Simulation summary

Formula  Space group  System  Functional  Remark  Theoretical band gap [eV]  experiment
KBiHf2O6  Amm2  at 5 GPa  HSEsol  -  5.02  -
Cd4Ni  Im-3m  -  WC  -  0.00  -
GaAlAsSb  P3m1  -  HSE06@PBE  -  0.87  -
wurtzite AlP  -  P = 3 GPa  PBEsol  -  1.79  AlP (F-43m) at ambient pressure: band gap 2.45 eV (300 K)
NbS8TiV2  Cmm2  -  LAK  -  0.00  -
GaInSe2  R3m  biaxial ε∥ = +1%, (0001) plane  PBEsol+D3(BJ)  doubtful: the gap is so narrow that the bands may be crossed or inverted  0.10  -
Ge2SiN4  Cc  -  PBE0@PBE  -  4.85  -
Li2O6SbTa  P4/m  P = 6 GPa  HSE06@PBE  -  3.60  -
Al4BN6Y  P3m1  -  HSE03  -  3.49  -
S6SeSn2TaTeV  P3m1  biaxial ε∥ = +0.8%, (0001) plane  vdW-DF-cx  -  0.00  -
I6Na2PbSn  P4/mmm  -  PBE0@PBE  -  1.57  -
Li5Sn7  I4mm  -  PBE  -  0.00  -
Al2S3  P-3m1  -  PBE0  -  2.58  Al2S3 (P61): band gap 4.1 eV
Mo3ReS4Te4  Pm  at 1 GPa  SCAN  -  0.00  -
SnSi2O6  C2  -  HSE06  -  5.24  -
InS  -  freestanding sheet  HSEsol  -  2.86  -
Hf3O8Sn  Amm2  fixed Hf3TiO8 cell  PW91  -  3.28  -
RbBrF6  R-3  on the lattice of CsBrF6  PBE0@PBE  -  6.09  -
CaO6SrZr2  Fm-3m  -  HSE03  -  4.64  -
Na2Te3  Cmce  -  r2SCANh  -  1.03  -
zinc-blende GeSi  -  ε_[111] = -2%, uniaxial  LDA  -  0.30  Si0.5Ge0.5 (alloy, amorphous): optical gap 1.43 eV (film, hydrogenated a-Si,Ge:H, about 50 at.% Ge, magnetron sputtered, Tauc plot)
Ga2GeSe4  -  freestanding sheet  HSE06  -  0.00  -
SrNaIn2  Fm-3m  -2.4% uniaxial strain along [110]  r2SCAN  -  0.00  -
BaO3Zr  I4/m  -  r2SCAN  -  3.72  BaO3Zr (Pm-3m): band gap 5.1 eV (powder, UV-vis diffuse reflectance)